revTPSS predicts that CsCl-type FeSi has a volume per atom of 10.2 A^3/atom.
r2SCAN predicts that rhombohedral Ca2TlKBr6 (No. 146) has a volume per atom of 35.1 A^3/atom.
HSE06+D3(BJ) predicts that C18H12F4 (P-1) has a volume per atom of 10.2 A^3/atom. Measurements on it find a volume of 10.41 Å³/atom (183 K, diffraction).
r2SCAN gives orthorhombic Al3Au2PtZr2Hf (No. 38) ((001) plane strained biaxially by -1.5%) a volume per atom of 17.8 A^3/atom.
r2SCAN gives monoclinic RuLa2LiO6 (No. 12) ((001) plane strained biaxially by -3.6%) a volume per atom of 11.6 A^3/atom. When unstrained RuLa2LiO6 (P21/c) is measured, the volume is 12.20 Å³/atom (diffraction).
r²SCAN+D3(BJ) gives monoclinic SOCl2 (No. 11) a volume per atom of 23.9 A^3/atom.
PET-OMat-S (machine-learned potential) gives orthorhombic AgK3H4 (No. 44) a volume per atom of 20.5 A^3/atom.
PET-OMAD-S (machine-learned potential) gives orthorhombic Ir3La4Ge (No. 25) (at p = 3 GPa) (remark: doubtful: it relaxed to a cell whose proportions differ from the given one's by over 8%) a volume per atom of 23.5 A^3/atom.
PBEsol gives rhombohedral SmOF (No. 166) a volume per atom of 13.9 A^3/atom.
PBEsol gives orthorhombic LuSe2 (No. 28) a volume per atom of 21.3 A^3/atom.
BEEF-vdW predicts that hexagonal Bi2NiTi6 (No. 189) has a volume per atom of 18.6 A^3/atom.
r2SCAN gives orthorhombic Al3Ga4N2As5 (No. 44) a volume per atom of 18.9 A^3/atom.